MACE-MPA-0 (machine-learned potential) run on tetragonal BaTiO3 in P4mm, -1% uniaxial strain along [001] finished: volume = 13.4 Å³/atom; vs experiment: unstrained BaTiO3 (P4mm): volume 12.86 Å³/atom (diffraction)